We ran HSE06 on Nb$_{8}$Mn [I4/mmm, #139] (remark: doubtful: it includes the strain energy of another functional's geometry) and found that its E$_{form}$ is 0.17 eV atom⁻¹.
We ran PBEsol on a neutral Ni vacancy defect (VNi) in MoPtNi$_{4}$ [F$\bar{4}$3m, #216] (24-atom supercell) and found that its average DOS within approximately ±0.4 eV of the Fermi level is 1.026 states/eV per atom.
We ran PBEsol on the (001) facet of NiCu [C2/m, #12] (d$_{slab}$ = 4.2 Å) and found that its work function Φ is 4.70 eV.
We ran BEEF-vdW on Hf$_{5}$ZrCoIn$_{2}$ [Amm2, #38] and found that its V/N is 21.1 Å³/atom.
We ran PBEsol on a neutral F interstitial in TlIrCrO6 [P312] (27-atom cell) and found that its average DOS within approximately ±0.4 eV of the Fermi level is 0.595 states/eV per atom, its spin polarisation near the Fermi level is 20.53 % and its largest atomic spin magnetic moment is 1.298 μB.
When Ruddlesden-Popper Ba2ZrO4 [I4/mmm] is calculated with SevenNet-l3i5 (machine-learned potential), the V/N is 17.5 Å³/atom. Measurements on it find a volume of 17.16 Å³/atom (diffraction).
When an Ag substitutional on Zn (AgZn) in stannite-type copper zinc tin sulfide (1 of 4 replaced) is calculated with HSE06, the computed widest DOS gap near the Fermi level E$_{F}$ is 1.114 eV and the computed energy gap between occupied and unoccupied states is 0.000 eV.
When a Si substitutional on C (SiC) in Ta$_{3}$CN$_{2}$ [P$\bar{6}$m2, #187] (12.5% Si substitution) is calculated with r2SCAN, the lattice parameter a is 2.989 angstrom, the cell parameter along the c axis is 17.41 angstrom, the mean distance between the dopant and its 6 nearest neighbours is 2.386 angstrom and the change in cell volume per atom is 2.080 %.
When Ba$_{2}$SrCaTe$_{4}$ [P2/m, #10] is calculated with B3LYP (remark: doubtful: it includes the strain energy of another functional's geometry), the energy of mixing ΔE$_{mix}$ (reference states: BaSrTe$_{2}$ and BaCaTe$_{2}$, both in space group R$\bar{3}$m) is 4.732 meV atom⁻¹.
When Co4MnAlGa2 [P4/mmm] is calculated with HSEsol, the net spin moment is 0.93 Bohr magnetons per atom.
We ran r2SCAN on a Mo substitutional on Fe (MoFe) in FeAuZn [P4/nmm, #129] (1 of 8 replaced) and found that its substitutional energy is 0.86 eV.
When Cd$_{3}$PbS$_{4}$ [Pm$\bar{3}$m, #221] is calculated with LDA, the computed bandgap is 0.00 eV.
When MnNi6Zn [P-6m2] is calculated with HSE12s, the average DOS within approximately ±0.4 eV of the Fermi level is 0.265 states/eV per atom, the spin polarisation near the Fermi level is -13.58 % and the largest atomic spin magnetic moment is 4.222 μB.
When a (101) film of Sc3PdGa2 (about 9 Å thick ({310} on the underlying cubic axes), with Pb for the outermost Ga) is calculated with HSE06, the computed bandgap is 0.00 eV.
When a neutral Hf-on-Pt antisite (HfPt) in Hf$_{6}$PtSn [Pm$\bar{3}$, #200] (32-atom supercell, referenced to the pure elements) is calculated with HSE06 (remark: doubtful: it includes the strain energy of another functional's geometry), the ΔE$_{f}$ is 4.03 eV.
When a C substitutional on P (CP) (site 2 of 2) in La$_{6}$As$_{2}$P$_{3}$S [P$\bar{1}$, #2] (1 of 9 replaced) is calculated with LDA, the average DOS within approximately ±0.4 eV of the Fermi level is 0.193 states/eV per atom.
When an Au substitutional on W (AuW) in 2H-tungsten disulphide (1 of 8 replaced) is calculated with PBEsol+SOC, the computed energy gap between occupied and unoccupied states is 0.000 eV.
We ran SOGGA11-X on a neutral Al-on-Si antisite (AlSi) in pyrope garnet Mg$_{3}$Al$_{2}$Si$_{3}$O$_{12}$ (80-atom supercell) and found that its computed widest DOS gap near the Fermi level E$_{F}$ is 7.372 eV, its computed energy gap between occupied and unoccupied states is 1.623 eV, its total spin moment m$_{s}$ of the cell is 1 μB and its largest atomic spin magnetic moment is 0.181 μB. Experiment gives undoped Mg3Al2Si3O12 (pyrope, Ia-3d) a band gap of 8.7 eV (300 K, normal-incidence specular reflectance).
When a Pb substitutional on Ga (PbGa) (site 2 of 2) in Rh$_{4}$CuZnGa$_{2}$ [P4/mmm, #123] (1 of 8 replaced) is calculated with vdW-DF2, the average DOS within approximately ±0.4 eV of the Fermi level is 0.577 states/eV per atom.
We ran HSE06 on a neutral Be vacancy in BeO [P63/m] (36-atom cell, Be-rich) (remark: doubtful: it includes the strain energy of another functional's geometry) and found that its ΔE$_{f}$ is 9.84 eV.
When a neutral Ge vacancy in GeSiN2O [Pmm2] (40-atom cell, from the pure elements) is calculated with HSE06, the ΔE$_{f}$ is 10.10 eV.
We ran r2SCAN on Ta$_{2}$Mo$_{3}$CrN$_{6}$ [C2/m, #12] and found that its lattice parameter a is 14.79 angstrom, its lattice parameter b is 2.875 angstrom, its cell parameter along the c axis is 5.655 angstrom, its ρ is 10.86 g/cm³, its average nearest-neighbor distance ⟨d$_{NN}$⟩ is 2.137 angstrom and its cell angle beta (conventional cell) is 90.08 degrees.
We ran LDA on the (110) facet of BaCu$_{4}$P$_{2}$ [C2/m, #12] (d$_{slab}$ = 7.6 Å) (remark: doubtful: this method may have relaxed the cell to another structure than the given one) and found that its work function Φ is 4.06 eV.
When the (100) facet of Ti$_{2}$RuB$_{2}$ [P4/mbm, #127] (d$_{slab}$ = 11.6 Å) is calculated with r2SCAN, the computed bandgap is 0.00 eV.
When a neutral Se vacancy defect (VSe) in Zr$_{3}$Ti$_{3}$CoSe$_{2}$ [P31m, #157] (27-atom supercell, referenced to the pure elements) is calculated with PBEsol, the ΔE$_{f}$ is 4.74 eV.
We ran HSE06 on the (10$\bar{1}$0) facet of MnCoGe [P$\bar{6}$2m, #189] (d$_{slab}$ = 15.8 Å) and found that its average DOS within approximately ±0.2 eV of the Fermi level is 0.165 states/eV per atom, its spin polarisation near the Fermi level is 54.53 % and its largest atomic spin magnetic moment is 4.017 μB.
We ran r2SCAN+D3(BJ)-ATM on RbSnCl$_{2}$I [P2$_{1}$/m, #11] and found that its V/N is 35.6 Å³/atom.
We ran LDA on an Ag substitutional on Au (AgAu) (site 2 of 2) in Sc$_{5}$ZrAu$_{4}$ [P4/mmm, #123] (1 of 16 replaced) and found that its average DOS within approximately ±0.4 eV of the Fermi level is 1.006 states/eV per atom.
When Zr$_{3}$NbTi$_{2}$Ge$_{4}$ [Amm2, #38] is calculated with SevenNet-0 (machine-learned potential), the S-wave velocity of the polycrystalline material is 2.445 km s⁻¹ and the elastic-constant Debye temperature T$_{D}$ is 310.7 K.
When an Ag substitutional on Mg (AgMg) in zinc-blende magnesium selenide [F$\bar{4}$3m, #216] (1 of 27 replaced) is calculated with B3LYP, the computed widest DOS gap near the Fermi level E$_{F}$ is 2.727 eV, the total spin moment m$_{s}$ of the cell is 1 μB and the largest atomic spin magnetic moment is 0.171 μB. Measurements on undoped MgSe (zinc blende, F-43m) find a band gap of 4.05 eV (300 K).
When Pd$_{2}$Ni$_{6}$N [Fm$\bar{3}$m, #225] is calculated with PBEsol, the lowest zone-center optical phonon frequency (negative if imaginary) is 96.24 1/cm.
When the (110) facet of Fe$_{4}$PtNi [Pmmm, #47] (d$_{slab}$ = 4.2 Å) is calculated with LDA, the net spin moment is 2.10 Bohr magnetons per atom.